Computed values

Within r²SCAN, a neutral Li vacancy (site 2 of 2) in hexagonal LiO (space group P63/mmc) (32-atom cell) is found to have a total spin magnetic moment of the cell of 1 μ_B and a highest spin magnetic moment among all atomic sites of 0.141 μ_B.

Within GGA-PBEsol, scandium incorporated on the hafnium sublattice in C15 Zn2Hf (space group Fd-3m, #227) (1 in every 8 substituted) is found to have a length of lattice vector a of 7.230 angstrom, a ⟨d⟩ from the doped site to its 16 NNs of 3.038 angstrom and a relative change in volume per atom of 0.172 %.

Within GGA-PBE, the (11-20) surface plane of rhombohedral NbNaO3 (space group R3c, #161) (thickness t = 5.5 Å) is found to have an electron affinity of 2.41 eV.

orthorhombic TiSiO4 (space group Pmn2_1, #31) was studied in GGA-PBEsol, where its harmonic average of the effective mass of holes over crystal directions equals 1.741 m_e.

Within LDA, the (110) surface plane of CsCl-type WTa (thickness t = 6.9 Å) is found to have an average DOS within approximately ±0.2 eV of the Fermi level of 0.938 states/eV per atom.

The (11-20) surface of Y2Sc2Si3 (space group P-6m2) (7.1 Å film) was studied in r²SCAN (remark: doubtful: it includes the strain energy of another functional's geometry), where its surface energy γ equals 1.12 J m⁻².

Within GLLB-SC, the (010) surface plane of orthorhombic SnGeSi4 (space group Imm2, #44) (18.0 Å layer with hydrogen surface passivation) is found to have a theoretical E_gap of 0.76 eV.

tetragonal WCaBa2O6 (space group I4/m, #87) was studied in GGA-PBEsol, where its length of lattice vector a equals 5.880 angstrom and its length of lattice vector c equals 8.413 angstrom. As measured, it has a = 5.936, c = 8.393 Å (powder X-ray diffraction).

Within LDA (VWN), rhombohedral NiRu (space group R-3m, #166) is found to have an average DOS within approximately ±0.4 eV of the Fermi level of 1.440 states/eV per atom.

Ag4Sb4Se7S (space group R3m) was studied in BLYP (remark: doubtful: it includes the strain energy of another functional's geometry), where its E_f equals -0.06 eV per atom.

A neutral tantalum-on-selenium antisite in trigonal InTaSe2 (space group P3m1, #156) (36-atom supercell, elemental reference states) was studied in PET-OMAD-S (machine-learned potential), where its formation energy E_f equals 4.34 eV.

Within GGA-PBEsol, the (0001) surface plane of layered hexagonal AlN (thickness t = 6.3 Å) is found to have an IP of 5.46 eV. In experiments on AlN (P63mc), the ionisation energy is 9.5 eV (air-exposed epitaxial film, unchanged after sputter and anneal, synchrotron ARUPS).